When NbP<sub>2</sub> (niobium diphosphide) (C2/m, No. 12) (+2% biaxial strain in the (001) plane) is calculated with PET-MAD-S 1.6+D3(BJ) (machine-learned potential), the V/N is 16 Å3/atom. When Zr<sub>2</sub>AgNi<sub>3</sub>In<sub>2</sub> (P-4m2, No. 115) (-3% uniaxial strain along [001]) is calculated with hybrid DFT (HSE06), the V/N is 16 Å3/atom. We ran GAM on Ga2AlAs2P (P3m1) (remark: without LO-TO splitting) and found that its maximum zone-center phonon frequency (no LO-TO splitting) is 389 cm^-1. We ran TPSS on TiNb<sub>4</sub>C<sub>4</sub> (I4/m, No. 87) (-2% uniaxial strain along [110]) and found that its DOS within ~0.2 eV of E<sub>F</sub> is 0.452 states/eV per atom. When CuZnAs (P63mc) is calculated with DFT (PBEsol), the lattice parameter a is 4.131 Å, the c-axis length is 7.123 Å, the crystallographic density D<sub>x</sub> is 6.430 g/cm3 and the mean nearest-neighbour (NN) spacing is 2.410 Å. We ran DFT (PBEsol) on RuGe4 (P3121) (remark: without LO-TO splitting) and found that its maximum zone-center phonon frequency (no LO-TO splitting) is 259 cm^-1. We ran DFT (r2SCAN) on SrAuNi<sub>4</sub> (P-6m2, No. 187) and found that its formation enthalpy is -0.1 eV/atom. When W<sub>2</sub>ZnC (R-3m, No. 166) is calculated with vdW-DF, the V/N is 14 Å3/atom. We ran HSEsol on Ca<sub>2</sub>ZrPt<sub>7</sub>P<sub>3</sub> (I-4m2, No. 119) and found that its DOS within ~0.4 eV of E<sub>F</sub> is 0.260 states/eV per atom. We ran optB88-vdW on Hf<sub>3</sub>SnS<sub>5</sub>Te<sub>3</sub> (P3m1, No. 156) and found that its V/N is 26 Å3/atom. When ZrPtGe (Pnma, No. 62) (-0.5% biaxial strain in the (001) plane) is calculated with DFT (r2SCAN), the V/N is 17 Å3/atom. In the lab, unstrained ZrPtGe (Pnma) shows a volume of 16.91 Å³/atom (295 K, diffraction). We ran MACE-MPA-0 (machine-learned potential) on Ti3PdPt2Si3 (P3m1) and found that its bulk modulus B is 123 GPa.